DFT results

formula  space group  system  functional  remark  result  measured
Al4AuPdY2  Amm2  (010) surface, film thickness 4.3 Å  r²SCAN+rVV10  -  density of states within about 0.2 eV of the Fermi level 0.644 states/eV per atom  -
Se4Sn5  P21/c  V_Se× (site 1 of 2), Sn-rich limit, 36-atom supercell  DFT-r2SCAN  doubtful: it includes the strain energy of another functional's geometry  formation energy 0.81 eV  -
CuInTe2  Pmn21  (100) surface, film thickness 4.4 Å  GW (G0W0@PBE)  -  calculated smallest direct gap 1.779 eV  bulk CuInTe2 (I-42d): band gap 1.06 eV
Ag2Au8Cr  P-1  -  DFT-HSE06  not the ground state  calculated band gap 0.00 eV  -